Ca2InBi5 (Cmmm, #65) by r2SCAN+rVV10 → Ca-3d N(E_F) per eV per Ca atom 0.29, In-5s N(E_F) per eV per In atom 0.19, In-5p N(E_F) per eV per In atom 0.36, Bi-6s N(E_F) per eV per Bi atom 0.046, Bi-6p N(E_F) per eV per Bi atom 0.59
GaI2 (C2/m) by r2SCAN+rVV10 → V/N 40.7 A^3/atom; vs experiment: GaI2 (R3c): volume = 39.97 Å³/atom (diffraction)
PtAgBi6 (R-3) by r2SCAN+rVV10 → V/N 28.3 A^3/atom
NaSmSiO4 (Pnma, #62) by r2SCAN meta-GGA (remark: 4f levels left out) → E_hull 0.0 meV/atom, D_calc 4.58 g/cc
ScAu (Cmcm) by r2SCAN meta-GGA → optical absorption per unit volume of a small spherical particle in water between 400 and 700 nm 24 μm²/μm³, optical absorption per unit volume of a small spherical particle in water between 700 and 1350 nm 5.0 μm²/μm³
(NH3OH)2TiF6·2H2O (P2_1/c, #14) by r2SCAN+U+rVV10 → minimum H–O interatomic distance 0.98 Å, minimum N–H interatomic distance 1.03 Å, minimum H–F interatomic distance 1.70 Å, minimum Ti–F interatomic distance 1.86 Å
KPbTbBr6 (P-31c, #163) by HSE06 hybrid DFT (remark: 4f levels left out) → calculated minimum direct band gap 5.15 eV
MnGa2I4Br4 (C2/m) by r2SCAN+U+rVV10 → energy offset ΔE to the next same-spin valence band 0.00 eV
Na2InTiS4 (P2/m) by r2SCAN meta-GGA → average Bader volume of Na 9.1 Å^3, average Bader volume of In 14.9 Å^3, average Bader volume of Ti 10.1 Å^3, average Bader volume of S 29.2 Å^3
SrCr3O(PO4)3 (P2_1/m, #11) by r2SCAN+U → hole eff. mass (b direction) 3.3 m₀
C11H9CeN2O7 (P-1, #2) by r2SCAN+rVV10 → number of electrons in occupied 2p states per N atom 3.1, band center ε_2p − E_VBM of occupied N states -6.47 eV, number of electrons in occupied 1s states per H atom 0.5, band center ε_1s − E_VBM of occupied H states -8.03 eV, number of electrons in occupied 5d states per Ce atom 1.1, band center ε_5d − E_VBM of occupied Ce states -6.30 eV
La2IrSi3 (Fmmm, #69) by r2SCAN meta-GGA → interband ε_2 at 3 eV 15, interband ε_2 at 5 eV 11